First-principles data

Crystal  Symmetry  Case  Functional  Remark  Volume [Å³ per atom]  experiment
CaMg4O5  Immm  -  SevenNet-l3i5+D3(BJ) (machine-learned potential)  -  10  -
NbHf3C4  Pm-3m  -  PET-OMat-S (machine-learned potential)  -  12  -
IrRuNb2O8  Cmmm  -3% uniaxial strain parallel to [010]  SevenNet-0 (machine-learned potential)  -  11  -
Sn3GeSi  R3m  -1% biaxial strain parallel to (0001)  GFN1-xTB (tight binding)  -  29  -
AlFeLa2O6  R-3  +2.4% uniaxial strain parallel to [1-100]  PBEsol  doubtful: the cells may be in different spin or electronic states, so their differences needn't come from the stated change  12  -
AlBiS3  R3c  at p = 1 GPa  optB88-vdW  -  22  -
wurtzite InAs  P63mc  +1% biaxial strain in the (11-20) plane  PBE+D3  -  29  unstrained InAs (F-43m): volume 27.79 Å³/atom (diffraction)
Pt2Si3C3Sn2  R3m  -  rev-vdW-DF2  -  15  -
SnCP2H5I3  Amm2  -  PET-OMAD-S (machine-learned potential)  doubtful: it relaxed to a cell whose proportions differ from the given one's by over 8%  23  -
calcite-type AlBO3  R-3c  +3% biaxial strain in the (0001) plane  vdW-DF-C09  -  8  unstrained AlBO3 (R-3c): volume 7.91 Å³/atom (diffraction)
Pt2Si3  P63/mmc  -  MACE-MPA-0 (machine-learned potential)  -  16  -
fcc gold  -  at p = 4 GPa  PW91  -  18  Au (Fm-3m) at ambient pressure: volume 16.88 Å³/atom (293 K, diffraction)
Sn4ZnSe5  I4/mmm  at 1 GPa  r2SCAN  -  26  -
MoZrNb2O8  Pmm2  -  PBEsol  -  10  -
ε-niobium(III) nitride  P6_3/mmc  P63/mmc symmetry prior to optimization  PBE  -  11  NbN (Fm-3m): volume 10.50 Å³/atom (diffraction)
titanium monosilicide  Cmmm  initial space group Cmmm  LDA  -  14  -
niobium monophosphide  P-6m2  -  r2SCAN  -  16  -
M'-yttrium orthotantalate  P2/c  +1.2% biaxial strain parallel to (001)  PET-MAD-S 1.6 (machine-learned potential)  -  12  unstrained YTaO4 (P2/c): volume 12.22 Å³/atom (diffraction)
Ga2PAs  P3m1  -  revPBE  -  23  -
CdHgZnS3  P3m1  -1% biaxial strain in the (0001) plane  PBE  -  24  -
AlInN2  P3m1  +0.5% biaxial strain parallel to (0001)  SevenNet-0 (machine-learned potential)  -  13  -
Pb2FeNbO6  P4/mmm  +0.8% uniaxial strain along [001]  PET-OMat-S (machine-learned potential)  -  13  -
NiFeO2  C2/m  -1% uniaxial strain parallel to [010]  RPBE  -  10  -
Cu5Pt  P-3m1  -  PBEsol  -  12  -